Q: What does PBEsol give for Ca<sub>2</sub>Au<sub>9</sub>Sn (C2/m)?
A: The N(E) within ~0.4 eV of E<sub>F</sub> is 0.373 states/eV per atom.

Q: What does r2SCAN give for a neutral vacancy on the Si sublattice in ordered PtGe<sub>0.5</sub>Si<sub>0.5</sub> (P2<sub>1</sub>/m) (32-atom supercell, elemental reference states)?
A: The E<sub>f</sub> is 1.17 eV.

Task: estimate the r2SCAN result for a substitutional Sc impurity at the Ni site in rhombohedral LaNiO<sub>3</sub> (dopant: Sc, 12.5%).
Answer: cell length a 5.496 angstrom, c 13.17 angstrom, ⟨d⟩ from the doped site to its 6 NNs 2.041 angstrom and lattice volume change on a per-atom basis 1.969 %

Task: estimate the HISS+SOC result for the (100) surface of AuAsO3 (C2/m) (4.8 Å film).
Answer: ionization potential (IP) 7.33 eV

Task: estimate the r²SCAN+rVV10 result for CoAg<sub>2</sub>Cu (R3m).
Answer: N(E) within ~0.2 eV of E<sub>F</sub> 0.458 states/eV per atom, ⟨v<sub>F</sub>⟩ 6.038 10⁵ m/s, spin polarisation near the Fermi level -41.17 % and maximum site-projected spin moment 2.070 Bohr magnetons

Q: What does HSE06 give for Rb<sub>2</sub>Ni<sub>3</sub>S<sub>4</sub> (Fmmm)?
A: The theoretical maximum bandgap in the neighbourhood of the Fermi energy is 2.279 eV and the theoretical highest occupied to lowest unoccupied eigenvalue gap is 2.279 eV.

Q: What does PET-OMAD-S (machine-learned potential) give for a substitutional N impurity at the As site (site 1 of 2) in Al<sub>8</sub>P<sub>3</sub>As<sub>2</sub>Sb<sub>3</sub> (Cm) (sublattice concentration 1/4)?
A: The substitutional energy is 0.01 eV.

Q: What does mBEEF give for a (110)-oriented La<sub>3</sub>Ir<sub>3</sub>Ga<sub>2</sub> surface (Cmcm) (7.8-Å-thick slab) (remark: doubtful: it includes the strain energy of another functional's geometry)?
A: The E<sub>surf</sub> is 1.07 J m-2.

Q: What does vdW-DF-cx give for a neutral Al vacancy in Sc3InAl2N6 (P-3m1) (48-atom cell) (remark: doubtful: the moment doesn't fit the electron count, so bands are partly filled on this k-mesh)?
A: The M<sub>tot</sub> per cell is 1.351 Bohr magnetons and the maximum site-projected spin moment is 0.202 Bohr magnetons.

Task: estimate the PBEsol result for Bi substituting for Mg in Cs3MgH5 (I4/mcm) (1 in 4).
Answer: cell length a 8.214 angstrom, c 12.86 angstrom, ⟨d⟩ from the doped site to its 4 NNs 2.110 angstrom and lattice volume change on a per-atom basis 3.642 %

Q: What does DSH give for nitrogen-site carbon (site 7 of 8) in InGaAl2N4 (P3m1) (site fraction 1/24) (remark: doubtful: the run may have ended in a false, metastable or unconverged electronic or spin state)?
A: The theoretical maximum bandgap in the neighbourhood of the Fermi energy is 0.974 eV, the M<sub>tot</sub> per cell is 0.000 Bohr magnetons and the maximum site-projected spin moment is 0.000 Bohr magnetons.

Task: estimate the vdW-DF2 result for CoNiSi<sub>2</sub> (P2<sub>1</sub>).
Answer: theoretical bandgap 0.00 eV

Task: estimate the MACE-MPA-0 (machine-learned potential) result for Ge substituting for C (site 4 of 4) in Ta7NbC4 (P3m1) (1 in 16).
Answer: substitutional energy 4.60 eV

Q: What does HSE06 give for the (100) surface of La2Pd2Cu (Immm) (4.5 Å film) (remark: doubtful)?
A: The N(E) within ~0.2 eV of E<sub>F</sub> is 0.642 states/eV per atom.

Task: estimate the r2SCAN result for the (110) surface of PtGaAl4 (I41/amd) (4.2 Å film).
Answer: electron work function 4.56 eV

Q: What does HISS give for the (110) surface of Fe3GaAl2 (P4/mmm) (8.1 Å film) (remark: doubtful)?
A: The electron work function is 4.37 eV.

Task: estimate the r2SCAN result for NbCoPtAl (F222).
Answer: shear sound speed (polycrystalline) 2.465 km s⁻¹ and Debye temperature from elastic constants 337.4 K

Task: estimate the PBEsol result for a slab model of the (110) surface of TiNiGe (thickness: approx. 8 Å, indexing: ordered cell).
Answer: cell length a 3.954 angstrom, b 5.592 angstrom, mean distance to the closest neighbouring atom 2.356 angstrom and distance between the outermost atomic planes 5.879 angstrom

Task: estimate the PBEsol result for a substitutional Bi impurity at the As site in La<sub>4</sub>Ge<sub>2</sub>As (I-42d) (sublattice concentration 1/4).
Answer: substitutional energy 1.05 eV

Task: estimate the rev-vdW-DF2 result for a two-dimensional (2D) nanosheet of Sb<sub>3</sub>Se<sub>4</sub> (C2/m) (2-layer-thick film) (remark: doubtful: two programs disagree under rev-vdW-DF2).
Answer: cleavage energy E<sub>cl</sub> 0.37 J m-2

Q: What does RS-DDH give for a substitutional Pb impurity at the Au site in Ra<sub>2</sub>AuInO<sub>4</sub> (P4/mmm) (sublattice concentration 1/4) (remark: doubtful: the cell's symmetry or starting geometry may have kept it from a lower structure)?
A: The theoretical maximum bandgap in the neighbourhood of the Fermi energy is 0.808 eV and the theoretical highest occupied to lowest unoccupied eigenvalue gap is 0.000 eV.

Task: estimate the PBEsol result for Hf substituting for Bi in LiBiO3 (R3c) (1 in 8).
Answer: substitutional energy -6.19 eV

Task: estimate the HSE06 result for a two-dimensional (2D) nanosheet of orthorhombic tin selenide (Pnma) (1L nanosheet).
Answer: theoretical lowest direct band-gap energy E<sub>dir</sub> 1.730 eV
As measured, bulk SnSe (orthorhombic layered Pmcn, Pnma) has a smallest direct gap of 1.05 eV (300 K, polarised white-light reflection/transmission).

Q: What does SOGGA give for V<sub>3</sub>GaN (Cmcm)?
A: The N(E) within ~0.4 eV of E<sub>F</sub> is 0.766 states/eV per atom.